Computed values

Compound  Space group  Case  Theory  Remark  Result  measured
magnesium metasilicate post-perovskite  Cmcm  -  TASK  -  calculated largest eigenvalue gap in the neighborhood of the Fermi level 7.569 eV; calculated gap between the highest occupied and lowest unoccupied levels 7.569 eV  MgSiO3 (enstatite, Pbca): band gap 8.8 eV (300 K, normal-incidence specular reflectance)
NaAcFeH6  P3m1  neutral Na vacancy, 54-atom cell  DFT-r2SCAN  doubtful  calculated largest eigenvalue gap in the neighborhood of the Fermi level 1.005 eV  -
Ba2LaTaO6 (barium lanthanum tantalum oxide)  C2/m  -  MN15  -  calculated largest eigenvalue gap in the neighborhood of the Fermi level 6.745 eV; calculated gap between the highest occupied and lowest unoccupied levels 6.745 eV  -
beta-Al2TiO5  Cmcm  Pd substituting for Ti, 1 in 6  DD-r2SCANH  -  calculated largest eigenvalue gap in the neighborhood of the Fermi level 4.253 eV; calculated gap between the highest occupied and lowest unoccupied levels 4.253 eV  -
calcium indate  Cmcm  phosphorus substitutional on oxygen (next to 2 Ca and 3 In), substituted fraction x = 1/16  DFT-HSE06  doubtful  calculated largest eigenvalue gap in the neighborhood of the Fermi level 1.018 eV  undoped CaIn2O4 (orthorhombic, Pnma): band gap 3.88 eV (powder, diffuse reflectance)
BaSbGaS4  P21/m  selenium substitutional on sulfur (site 1 of 3), substituted fraction x = 1/16  B3PW91  -  calculated largest eigenvalue gap in the neighborhood of the Fermi level 3.189 eV; calculated gap between the highest occupied and lowest unoccupied levels 3.189 eV  -
Ruddlesden-Popper Ba2ZrO4  I4/mmm  scandium substitutional on zirconium, substituted fraction x = 1/5  DFT-HSE06  -  calculated largest eigenvalue gap in the neighborhood of the Fermi level 4.294 eV; calculated gap between the highest occupied and lowest unoccupied levels 0.439 eV; net spin magnetisation per cell 1 Bohr magnetons; max. atomic spin moment ms 0.351 Bohr magnetons  -
Cu2GaAlTe4  I-4  Ge substituting for Al, 1 in 4  AK13  -  calculated largest eigenvalue gap in the neighborhood of the Fermi level 0.300 eV; calculated gap between the highest occupied and lowest unoccupied levels 0.000 eV  Cu2GaAlTe4 (alloy, I-42d): band gap 1.42 eV (nanostructure)